## orthorhombic Y2O2(SeO3) (Pnma)
HSE results
calculated band gap: 5.44 eV

## monoclinic K2PtI6 (P21/c)
HSE results
calculated band gap: 1.58 eV
measured: K2PtI6 (P4/mnc): band gap = 1.36 eV (powder)

## triclinic Hg2PdCl7 (P-1)
HSE results
calculated band gap: 0.81 eV

## monoclinic Ba5Cd4Zn6O15 (C2/m)
HSE results
calculated band gap: 2.31 eV

## ferroelectric LiNbO3 (R3c)
r2SCAN+rVV10 results
calculated band gap: 4.00 eV
measured: optical gap = 3.8 eV (optical absorption)

## Pt3PbH (Pm-3m)
r2SCAN+rVV10 results
calculated band gap: 0.00 eV

## Tl2InGaF6 (Fm-3m)
HSE results
calculated band gap: 2.93 eV

## MgCu2-type BaPd2
r2SCAN+rVV10 results
calculated band gap: 0.00 eV

## orthorhombic PbBiO2Br (Cmcm)
HSE06+D3 results
calculated band gap: 2.73 eV
measured: PbBiO2Br (anti-ThCr2Si2 type): band gap = 2.47 eV

## triclinic RbNaHfF6 (P-1)
DFT-LDA results
calculated band gap: 7.11 eV

## monoclinic Hf2Ti2NbSn3 (C2/m)
DFT-LDA results
calculated band gap: 0.00 eV

## hexagonal RbAs4O6I (P6/mmm)
HSE results
calculated band gap: 3.63 eV